First-principles data

formula & space group & system & theory & volume [Å³ per atom] & expt. \\
\hline
cubic LiNa3I4 & Pm-3m, #221 & - & PET-OMAD-S (machine-learned potential) & 31.3 & - \\
body-centered cubic Na & - & +1% equibiaxial strain in (110) & EAM (force field) & 40.0 & unstrained Na (Im-3m): volume 37.98 Å³/atom (78 K, diffraction) \\
α-MoB2 & - & under 12 GPa & PET-MAD-S 1.6 (machine-learned potential) & 8.3 & MoB2 (P6/mmm) at ambient pressure: volume 8.27 Å³/atom (diffraction) \\
trigonal AlCuTi2 & P3m1, #156 & - & PBE+rVV10L & 15.5 & - \\
tetragonal Al3NiCoRu & P4mm, #99 & - & SevenNet-0 (machine-learned potential) & 12.5 & - \\
tetragonal TiHfN2 & P4/mmm, #123 & 1:1 superlattice & PET-MAD-S 1.6 (machine-learned potential) & 10.7 & - \\
hexagonal Na3Sb & P6_3/mmc, #194 & -1% equibiaxial strain in (0001) & rSCAN & 28.9 & unstrained Na3Sb (P63/mmc): volume 29.48 Å³/atom (diffraction) \\
tetragonal MoTiN & I4_1md, #109 & - & MACE-MPA-0 (machine-learned potential) & 12.2 & - \\
AlB2-type TaB2 & P6/mmm & -1% biaxial strain in the (11-20) plane & PET-MAD-S 1.6 (machine-learned potential) & 9.0 & unstrained TaB2 (P6/mmm): volume 8.90 Å³/atom (diffraction) \\
tetragonal NbTaTi2C4 & P4/mmm, #123 & - & MACE-MPA-0 (machine-learned potential) & 10.7 & - \\
wurtzite AlN & P6_3mc, #186 & -1% equibiaxial strain in (0001) & PET-OMAD-S (machine-learned potential) & 10.3 & unstrained AlN (P63mc): volume 10.43 Å³/atom (diffraction) \\
CdZnSe2 & P-4m2 & - & DFT (LDA) & 24.7 & - \\
hexagonal Ir3Mo & P-6m2, #187 & - & DFT (PBEsol) & 14.3 & Ir3Mo (P63/mmc): volume 14.29 Å³/atom (diffraction) \\
D022 Ga3Ta & - & - & DFT (r2SCAN) & 15.6 & volume 16.05 Å³/atom (diffraction) \\
cubic VTl3Se4 & I-43m, #217 & - & DFT (PBEsol) & 28.1 & - \\
Hg2TeSe & P-4m2 & - & DFT (PBEsol) & 31.8 & - \\
antifluorite Mg2Sn & Fm-3m & -1.5% biaxial strain in the (001) plane & optB88-vdW & 25.6 & unstrained Mg2Sn (Fm-3m): volume 25.80 Å³/atom (diffraction) \\
ScAuGe & P63mc & at 2.5 GPa & WC & 17.9 & ScAuGe (P63mc) at ambient pressure: volume 18.34 Å³/atom (diffraction) \\
tetragonal AlRu2Mo & P4/mmm, #123 & - & DFT (PBEsol) & 13.9 & - \\
cristobalite-type BAsO4 & I-4, #82 & under 9 GPa & DFT (PBE) & 10.4 & BAsO4 (I-4) at ambient pressure: volume 11.26 Å³/atom (diffraction) \\
tetragonal TiPbO3 & - & under 5 GPa & DFT (PBE) & 12.5 & TiPbO3 (P4mm) at ambient pressure: volume 12.63 Å³/atom (diffraction) \\
Rb & Im-3m & at 1.5 GPa & DFT (r2SCAN) & 69.0 & Rb (Im-3m) at ambient pressure: volume 88.14 Å³/atom (77 K, diffraction) \\
zinc-blende ZnSe & F-43m & +2% biaxial strain in the (001) plane & DFT (PBE) & 24.0 & unstrained ZnSe (F-43m): volume 22.76 Å³/atom (diffraction) \\
K2PdBr4 & P4/mmm & +2% uniaxial strain along [001] & DFT (r2SCAN) & 34.4 & unstrained K2PdBr4 (P4/mmm): volume 33.79 Å³/atom (diffraction) \\